Zr2PdNi (P4/mmm) by PBEsol -> mean atomic volume 17.0 Å^3/atom
Ag2I6PbSn (P4/m) by PET-OMAD-S (machine-learned potential) -> mean atomic volume 40.1 Å^3/atom
TaAs2 (C2/m), +0.8% biaxial strain in the (010) plane by PET-OMAD-S+D3(BJ) (machine-learned potential) -> mean atomic volume 17.2 Å^3/atom
cadmium thiogallate (CdGa2S4) by PBE -> mean atomic volume 23.7 Å^3/atom; vs measured: volume 22.37 Å³/atom (diffraction)
MoO9W2 (Cmmm), -2.25% uniaxial strain along [010] by PET-OMAD-S (machine-learned potential) -> mean atomic volume 14.8 Å^3/atom
cubic perovskite KMgF3 (Pm-3m), -0.5% biaxial strain in the (110) plane by RPBE -> mean atomic volume 14.0 Å^3/atom; vs measured: unstrained KMgF3 (Pm-3m): volume 12.70 Å³/atom (diffraction)
AlAs3Ga2 (Imm2) by PET-OMat-S (machine-learned potential) -> mean atomic volume 23.7 Å^3/atom
C15 Al2Ca (Fd-3m) by PBE -> mean atomic volume 21.4 Å^3/atom; vs measured: volume 21.49 Å³/atom (diffraction)
In6Ni4Rb (P-6m2) by SevenNet-l3i5 (machine-learned potential) -> mean atomic volume 20.2 Å^3/atom
Ge3Si (P3m1), -2.4% uniaxial strain along [1-100] by PET-OMAD-S (machine-learned potential) -> mean atomic volume 21.7 Å^3/atom
GeSSnTe (R3m) by CHGNet 0.3.0 (machine-learned potential) -> mean atomic volume 26.5 Å^3/atom
CN4Ti5 (R-3m) by PBEsol -> mean atomic volume 9.4 Å^3/atom
AlGa4N5 (I-4m2), +0.75% biaxial strain in the (100) plane by SevenNet-l3i5 (machine-learned potential) -> mean atomic volume 11.6 Å^3/atom
CSiSn2 (R3m), at 6 GPa by LDA -> mean atomic volume 17.8 Å^3/atom
rubidium tin iodide (RbSnI3) (Pm-3m) by PET-OMAD-S (machine-learned potential) -> mean atomic volume 45.6 Å^3/atom; vs measured: RbSnI3 (Pnma): volume 41.84 Å³/atom (diffraction)
CrRh3 (Pm-3m) by r2SCAN (remark: doubtful) -> mean atomic volume 13.6 Å^3/atom
AlLaNbO6Pb (F-43m), -4.5% biaxial strain in the (001) plane by PBE -> mean atomic volume 11.8 Å^3/atom
cubic LaAlO3 (Pm-3m) by SevenNet-0 (machine-learned potential) -> mean atomic volume 11.1 Å^3/atom; vs measured: volume 11.11 Å³/atom (diffraction)
vanadium diselenide (VSe2) (P-3m1) by LDA (remark: not the ground state) -> mean atomic volume 18.2 Å^3/atom
MgO4Zn3 (Pmm2) by LAK -> mean atomic volume 12.2 Å^3/atom
GeSi3 (R3m), -1.5% biaxial strain in the (0001) plane by r²SCAN+rVV10 -> mean atomic volume 20.2 Å^3/atom
AlGaIn2N4 (I-4) by PBE -> mean atomic volume 13.4 Å^3/atom
ScInAlN3 (P3m1), +1.5% uniaxial strain along [11-20] by PBEsol -> mean atomic volume 10.8 Å^3/atom
nickel oxide (NiO) (P4/nmm) by rVV10 -> mean atomic volume 10.8 Å^3/atom; vs measured: NiO (Fm-3m): volume 9.11 Å³/atom (diffraction)